Computed values

Calculations on Ag2Cu2TeO6 (space group C2/m) with r²SCAN yield an atomic volume of 13.7 A^3/atom. Calculations on CdSn3O4 (space group P4mm) with rev-vdW-DF2 yield an atomic volume of 18.0 A^3/atom. Calculations on Pb2ZrTiO6 (space group Pmm2) with GGA-PBEsol yield an atomic volume of 13.8 A^3/atom. Calculations on SnGeTe2 (space group Cm) (-1.5% biaxial strain in the (100) plane) with PET-OMAD-S (machine-learned potential) yield an atomic volume of 28.1 A^3/atom. With GGA-PBE, we obtain for TiGeSi (space group C2/c) (uniaxial strain ε = +1% along [001]) an atomic volume of 15.2 A^3/atom. With PBE+D3(BJ), we obtain for BiSbTe4 (space group Pmn21) an atomic volume of 31.4 A^3/atom. Calculations on Cs3GaCl6 (space group Fm-3m) with PBE+D3(BJ) yield an atomic volume of 35.2 A^3/atom. When HfSiO4 (I41/amd) is measured, the volume is 10.73 Å³/atom (diffraction). With SevenNet-l3i5+D3(BJ) (machine-learned potential), we obtain for HfSiO4 (space group R-3m) an atomic volume of 22.4 A^3/atom.